First-principles data

CN2Ta2Ti (space group No. 164) by r2SCAN+rVV10 -> density of states within about 0.2 eV of the Fermi energy 0.388 states/eV per atom
CGeMn3 (space group No. 221) by LDA -> magnetic moment per atom 0.60 μ_B/atom
MoSe2Te2W (space group No. 187), (0001)-plane biaxial strain: -0.5% by rev-vdW-DF2 -> (0001) out-of-plane strain 0.239 %
Cd2ZnS3 (space group P3m1), on the lattice of Cd2ZnSe3 by PET-OMAD-S (machine-learned potential) -> B0 34 GPa
Mo3O8W (space group No. 25) by LDA -> average electron effective mass 0.64 m_e
LiZnP (space group F-43m), +1% uniaxial strain along [001] by PBE -> cell volume per atom 15.9 Å3/atom; vs measured: unstrained LiZnP (F-43m): volume 16.08 Å³/atom (diffraction)
Cd4MgTe6Zn (space group No. 8) by r²SCAN -> hole effective mass mh* harmonically averaged over directions 0.256 m_e
PbHg4S5 (space group Imm2) by LDA -> formation energy from the elements -0.45 eV per atom
MgPbS2 (space group No. 160) by HSE06 -> theoretical direct band gap 2.449 eV
InN2Y (space group No. 166) by LDA -> B0 185 GPa
ZnCdIn4Se8 (space group C2) by PBEsol -> theoretical energy gap 0.85 eV
MoN3Ta2 (space group No. 143) by r²SCAN -> density ρ 12.31 g/cm3, ⟨dNN⟩ 2.063 angstrom, cell parameter a 5.187 angstrom, lattice parameter c 5.788 angstrom, first-shell ⟨d⟩ at the Mo site 2.110 angstrom
FeLaZn2 (space group No. 123) by PET-OMat-S (machine-learned potential) (remark: not the ground state) -> formation energy from the elements 0.03 eV per atom
CuGaO2 (space group No. 160) by LDA -> density of states within about 0.2 eV of the Fermi energy 0.348 states/eV per atom, avg. Fermi velocity vF 1.835 10⁵ m/s
CaTiO3 (space group R3m) by r²SCAN -> theoretical energy gap 2.75 eV; vs measured: CaTiO3 (orthorhombic perovskite, Pnma): band gap 3.5 eV
AlGaSb2 (space group No. 160), (0001)-plane biaxial strain: +2.4% by PBEsol -> theoretical energy gap 0.00 eV
RhTe2 (space group Pa-3) by r²SCAN -> cell volume per atom 22.9 Å3/atom; vs measured: volume 22.27 Å³/atom (diffraction)
Cd5S3Se3Zn (space group No. 156), (0001)-plane biaxial strain: +0.5% by Stillinger-Weber (force field) -> strain energy per atom 0.507 meV/atom, avg. in-plane stress (+ = tension) 0.639 GPa
O4TiV (space group No. 31) by revTPSS (remark: doubtful: it includes the strain energy of another functional's geometry) -> formation energy from the elements -2.61 eV per atom
ScZrCo4 (space group F-43m) by r²SCAN (remark: doubtful: it includes the strain energy of another functional's geometry) -> formation energy from the elements -0.17 eV per atom
AgSeTeZr (space group No. 160), at a pressure of 2 GPa by BLYP -> density of states within about 0.2 eV of the Fermi energy 0.581 states/eV per atom, avg. Fermi velocity vF 3.849 10⁵ m/s
CNZr2 (space group No. 123), +1.5% [001] uniaxial strain by PBEsol -> cell volume per atom 12.4 Å3/atom
As2AuK5 (space group No. 194) by PBEsol (remark: doubtful) -> hole effective mass mh* harmonically averaged over directions 2.405 m_e
Bi4SeTe5, nanosheet, uniaxial strain of +1.2% in the sheet plane, transverse to the shortest primitive vector by PBEsol -> cell parameter a 4.290 angstrom, lattice parameter b 7.542 angstrom, ⟨dNN⟩ 3.059 angstrom, distance between the outermost atomic planes 7.466 angstrom, shortest Te nearest-neighbour distance 3.035 angstrom, maximum first-shell bond length around tellurium 3.201 angstrom
fcc Co by LDA -> cell volume per atom 10.0 Å3/atom; vs measured: volume 11.13 Å³/atom (291 K, diffraction)
O8SiSn3 (space group No. 71) by PBE -> cell parameter a 6.196 angstrom, lattice parameter b 6.627 angstrom, lattice parameter c 6.640 angstrom, density ρ 6.239 g/cm3, ⟨dNN⟩ 1.924 angstrom
GaB3N2P2 (space group Cm), +2% biaxial strain in the (001) plane, other dimensions held by PBE+D3(BJ) -> ⟨dNN⟩ 1.689 angstrom, shortest B nearest-neighbour distance 1.411 angstrom, maximum first-shell bond length around boron 1.692 angstrom
ReS4Zr (space group No. 187), in the unit cell of MoReS4 by PBEsol+D3(BJ)-ATM -> density of states within about 0.2 eV of the Fermi energy 0.745 states/eV per atom
In4P3Sb (space group No. 215), (001) plane strained biaxially by +4.5%, remaining dimensions unchanged by r²SCAN -> ⟨dNN⟩ 2.687 angstrom, shortest In nearest-neighbour distance 2.665 angstrom, maximum first-shell bond length around indium 2.828 angstrom
GeO8Si3 (space group No. 143) by MACE-MPA-0 (machine-learned potential) -> cell volume per atom 16.8 Å3/atom
hexagonal CeO4P by PBEsol -> cell volume per atom 15.6 Å3/atom; vs measured: CeO4P (P21/c): volume 12.50 Å³/atom (diffraction)
TaWSe3Te (space group P3m1), +2% uniaxial strain along [1-100] by rev-vdW-DF2 -> cell volume per atom 22.8 Å3/atom